Crystal	Symmetry	Case	Functional	Remark	Result	experiment
PtNiGe	Pmmn	(100) surface, t$_{film}$ = 4.2 Å	r2SCAN	doubtful	density of states within about 0.2 eV of the Fermi energy 0.532 states/eV per atom	-
rubidium bromide	Pm$\bar{3}$m	(110) surface, t$_{film}$ = 11.2 Å	HSE06@PBE	-	calculated band-gap energy 4.93 eV	bulk RbBr (Fm-3m): optical gap 6.6 eV (lowest absorption peak)